First-principles data

GGA-PBE predicts that AgSn3 (Pm-3m) (remark: doubtful: the k-mesh, or the interpolation on it, may be too coarse) has a D(E) averaged from about 0.2 eV below to about 0.2 eV above E_F of 0.386 states/eV per atom and a Fermi velocity averaged over the Fermi surface of 8.254 10⁵ m/s.
GGA-PBEsol predicts that LiLaV2O7 (I-4m2) (+2% uniaxial strain along [110]) has an E_strained − E_unstrained of 2.886 meV per atom and a uniaxial stress (tension positive) of 3.906 GPa.
PET-OMat-S (machine-learned potential) gives TiTaNbCo9 (P4mm) a VRH shear modulus G of 107.6 GPa, an E_VRH of 275.4 GPa, a c11 of 291.8 GPa, a c12 of 167.5 GPa, a c13 of 166.6 GPa and a c33 of 291.1 GPa.
HSE06@PBE gives Cs4GaNbBr12 (R-3m) (+1% uniaxial strain along [1-100], other dimensions held) a computed bandgap energy of 1.84 eV.
r²SCAN gives Ta5W2C7 (R-3m) (+0.75% biaxial strain in the (0001) plane) a strain perpendicular to the (0001) plane of -0.582 %.
PET-MAD-S 1.6 (machine-learned potential) predicts that Zr3O (R32) (+1.5% shear strain between [0001] and [1-100]) has an E_strained − E_unstrained of 0.960 meV per atom and a shear stress τ of 1.096 GPa.
GGA-PBE gives ScTaO4 (scandium tantalate) (Cmmm) a heat of formation of -3.16 eV atom⁻¹.
r²SCAN predicts that ZnSO4 (F-43m) has a lattice constant a of 7.789 Å, a mass density of 2.269 g/cm^3 and a nearest-neighbor distance averaged over all atoms of 1.539 Å. Measurements on ZnSO4 (Pnma) find a density of 3.8 g/cm³.
MACE-MPA-0 (machine-learned potential) predicts that TiTa2NbN4 (P2/m) (remark: without LO-TO splitting) has a maximum zone-center phonon frequency (no LO-TO splitting) of 544 1/cm.
GGA-PBEsol gives HfTaNbN3 (Imm2) (at 8 GPa) a D(E) averaged from about 0.2 eV below to about 0.2 eV above E_F of 0.329 states/eV per atom.
PET-MAD-S 1.6 (machine-learned potential) predicts that Ge3C (P3m1) has a c44 of 52.29 GPa, a Poisson's ratio (Hill) of 0.241, a Vickers hardness H_V from an empirical formula of 8.966 GPa, a polycrystalline longitudinal sound velocity of 5.573 km s⁻¹, a polycrystalline shear wave velocity of 3.255 km s⁻¹ and a θ_D from elastic constants of 417.7 K.
MACE-MPA-0 (machine-learned potential) gives MgHgSe2 (R3m) (+1.6% biaxial strain in the (0001) plane, other dimensions held) (remark: without LO-TO splitting) a maximum zone-center phonon frequency (no LO-TO splitting) of 253 1/cm.
r²SCAN predicts that ZrAs (zirconium monoarsenide) (F-43m) has a computed bandgap energy of 0.00 eV. Measurements on ZrAs (P63/mmc) find a band gap of 0 eV (metallic, no gap).
PBE+D2 predicts that FeAl (Pm-3m) has an average volume per atom of 11.5 Å³ per atom. Measurements on it find a volume of 12.32 Å³/atom (diffraction).
Stillinger-Weber (force field) gives HgZnSSe (P3m1) (+1% biaxial strain in the (11-20) plane) an E_strained − E_unstrained of 1.522 meV per atom and a mean biaxial stress (tension positive) of 1.008 GPa.
LDA predicts that PbZnSeTe (R3m) has an average volume per atom of 31.8 Å³ per atom.